DFT results

1. MnTi₃ [Immm]: GGA-PBEsol density of electronic states g(E) within roughly 0.2 eV on either side of the Fermi level 0.940 states/eV per atom, average Fermi velocity 2.720 10⁵ m/s
2. Al₂AgPd [P4/mmm]: GGA-PBEsol density of electronic states g(E) within roughly 0.2 eV on either side of the Fermi level 0.215 states/eV per atom, average Fermi velocity 11.46 10⁵ m/s, Voigt–Reuss–Hill shear modulus 41.57 GPa, Young's modulus (Voigt–Reuss–Hill average) 113.1 GPa, elastic constant C11 174.1 GPa, elastic constant C12 116.5 GPa
3. Sr2CaAl [P4mm]: HISS density of electronic states g(E) within roughly 0.2 eV on either side of the Fermi level 0.647 states/eV per atom, Voigt–Reuss–Hill shear modulus 14.00 GPa, Young's modulus (Voigt–Reuss–Hill average) 33.80 GPa, elastic constant C11 38.63 GPa, elastic constant C12 7.08 GPa, elastic constant C13 13.65 GPa
4. MnCu4In [F-43m], +1% uniaxial strain along [110]: r²SCAN density of electronic states g(E) within roughly 0.2 eV on either side of the Fermi level 0.323 states/eV per atom, spin polarization ratio near the Fermi energy 25.25 %, maximum local spin moment 4.303 Bohr magnetons, strain energy per atom 0.549 meV atom⁻¹, longitudinal stress in uniaxial tension (+) or compression (−) 1.321 GPa; vs experiment: unstrained MnCu4In (P63mc): ordered moment = 4.5 μB (for Mn, at 22 K, by neutron diffraction)
5. NiRh₃Ca₂ [R3̄m], -2% uniaxial strain along [1-100]: WC density of electronic states g(E) within roughly 0.2 eV on either side of the Fermi level 0.913 states/eV per atom
6. Ti5Cr [Cmmm]: PBEsol+SOC density of electronic states g(E) within roughly 0.2 eV on either side of the Fermi level 1.303 states/eV per atom
7. Zn₂LaP₂ [I4/mmm]: WC density of electronic states g(E) within roughly 0.2 eV on either side of the Fermi level 0.310 states/eV per atom
8. CuZn₂ [P4/nmm], -2.4% biaxial strain in the (001) plane: LDA density of electronic states g(E) within roughly 0.2 eV on either side of the Fermi level 0.218 states/eV per atom
9. InIr₂Hf [Fm3̄m]: GGA-PBEsol density of electronic states g(E) within roughly 0.2 eV on either side of the Fermi level 0.929 states/eV per atom, average Fermi velocity 3.227 10⁵ m/s
10. Ga₂AgCaGe [I4mm]: AM05 density of electronic states g(E) within roughly 0.2 eV on either side of the Fermi level 0.235 states/eV per atom
11. TaNbAsBi [Pc]: HISS density of electronic states g(E) within roughly 0.2 eV on either side of the Fermi level 0.134 states/eV per atom
12. Heusler MnCo2Si [Fm-3m], +4.5% biaxial strain in the (110) plane, other dimensions held: WC density of electronic states g(E) within roughly 0.2 eV on either side of the Fermi level 0.342 states/eV per atom, average Fermi velocity 4.697 10⁵ m/s, spin polarization ratio near the Fermi energy 98.28 %, maximum local spin moment 2.977 Bohr magnetons; vs experiment: unstrained MnCo2Si (Heusler, Fm-3m): ordered moment = 3.57 μB (for Mn)
13. ordered TaSi₁.₅Ge₀.₅C₂ [I4̄m2], -1.5% biaxial strain in the (110) plane: GGA-PBEsol density of electronic states g(E) within roughly 0.2 eV on either side of the Fermi level 0.532 states/eV per atom, strain energy per atom 3.948 meV atom⁻¹, average in-plane normal stress (+ tensile, − compressive) -3.242 GPa
14. Zr3Rh [Pm-3n]: r²SCAN density of electronic states g(E) within roughly 0.2 eV on either side of the Fermi level 1.260 states/eV per atom
15. Au₄PdY [R3m]: optB86b-vdW (remark: doubtful: the average over energy may be far from the value at the Fermi level itself, and can even change the other way) density of electronic states g(E) within roughly 0.2 eV on either side of the Fermi level 0.485 states/eV per atom
16. Pd₃CaB [P4mm]: AM05 density of electronic states g(E) within roughly 0.2 eV on either side of the Fermi level 0.386 states/eV per atom
17. SnAg₂Au₃ [R32], on the lattice of Au3In2Sn: HSEsol+SOC density of electronic states g(E) within roughly 0.2 eV on either side of the Fermi level 0.311 states/eV per atom
18. WC-type NbN, +3% shear strain between [11-20] and [1-100]: LDA density of electronic states g(E) within roughly 0.2 eV on either side of the Fermi level 0.120 states/eV per atom
19. ZnLuIn [P6̄2m], on the lattice of MgLuZn: HSE06 density of electronic states g(E) within roughly 0.2 eV on either side of the Fermi level 0.491 states/eV per atom
20. MgHf2Ti [P4/mmm]: GGA-PBEsol density of electronic states g(E) within roughly 0.2 eV on either side of the Fermi level 0.919 states/eV per atom, average Fermi velocity 2.773 10⁵ m/s, Voigt–Reuss–Hill shear modulus 42.25 GPa, Young's modulus (Voigt–Reuss–Hill average) 108.2 GPa, elastic constant C11 169.7 GPa, elastic constant C12 34.06 GPa
21. NbZrN₂ [Pmma], on the lattice of TaNbN2: MS-B86bl density of electronic states g(E) within roughly 0.2 eV on either side of the Fermi level 0.361 states/eV per atom
22. MoTiSi₄ [P4/mmm]: SCAN+rVV10 density of electronic states g(E) within roughly 0.2 eV on either side of the Fermi level 0.314 states/eV per atom
23. LaY2NO2 [P-3m1]: BEEF-vdW density of electronic states g(E) within roughly 0.2 eV on either side of the Fermi level 0.267 states/eV per atom
24. T′-CuLa₂O₄ [I4/mmm], +2% biaxial strain in the (001) plane, other dimensions held: revTPSS density of electronic states g(E) within roughly 0.2 eV on either side of the Fermi level 0.141 states/eV per atom
25. ordered Hf₀.₅Zr₀.₅Co₂ [F4̄3m]: GGA-PBEsol density of electronic states g(E) within roughly 0.2 eV on either side of the Fermi level 1.281 states/eV per atom, Voigt–Reuss–Hill shear modulus 103.6 GPa, Young's modulus (Voigt–Reuss–Hill average) 267.6 GPa, elastic constant C11 326.7 GPa, elastic constant C12 157.2 GPa, elastic constant C44 118.5 GPa
26. Mg2Ni4AsP3 [Amm2], +3.6% shear strain between [100] and [001]: r²SCAN density of electronic states g(E) within roughly 0.2 eV on either side of the Fermi level 0.423 states/eV per atom, strain energy per atom 1.730 meV atom⁻¹, shear stress component 1.155 GPa
27. W₃Ti₅ [Cmmm]: r²SCAN density of electronic states g(E) within roughly 0.2 eV on either side of the Fermi level 1.143 states/eV per atom
28. B2 FeSi: WC density of electronic states g(E) within roughly 0.2 eV on either side of the Fermi level 0.363 states/eV per atom, average Fermi velocity 1.675 10⁵ m/s
29. Heusler InCu₂Sc, -1% biaxial strain in the (001) plane: r²SCAN density of electronic states g(E) within roughly 0.2 eV on either side of the Fermi level 0.347 states/eV per atom, average Fermi velocity 6.199 10⁵ m/s, strain energy per atom 1.423 meV atom⁻¹, average in-plane normal stress (+ tensile, − compressive) -1.348 GPa
30. Ta3ZrN4 [P-6m2]: r²SCAN density of electronic states g(E) within roughly 0.2 eV on either side of the Fermi level 0.263 states/eV per atom
31. Ru5Ni [P4/mmm]: optB88-vdW density of electronic states g(E) within roughly 0.2 eV on either side of the Fermi level 1.266 states/eV per atom
32. PtNiB2 [Pmn21], on the lattice of CoNiB2: r²SCAN density of electronic states g(E) within roughly 0.2 eV on either side of the Fermi level 0.316 states/eV per atom